Compound	Space group	Theory	Remark	Formation energy per atom [eV atom⁻¹]	observed
Au₂Pd₃Mg	P-3m1	WC	doubtful: it includes the strain energy of another functional's geometry	-0.37	-
InAgTe₂	R3m	r2SCAN+SOC	-	-0.31	InAgTe2 (I-42d): formation enthalpy = -115 kJ/mol (at 298 K, by electromotive force measurements)
NiRuMoW	Pmm2	r²SCAN	-	0.08	-
CdBe₂SSe₂	Cmc2₁	r2SCAN+rVV10	doubtful: it includes the strain energy of another functional's geometry	-0.92	-
Y₂SrP	R-3m	HSE	doubtful: it includes the strain energy of another functional's geometry	-0.82	-
Ag4Cd2Si2Se7S	Pm	GGA-PBEsol	-	-0.35	-
SnCSi	Imm2	SevenNet-l3i5 (machine-learned potential)	-	0.54	-
AlSe	Fm-3m	LDA	-	-0.48	-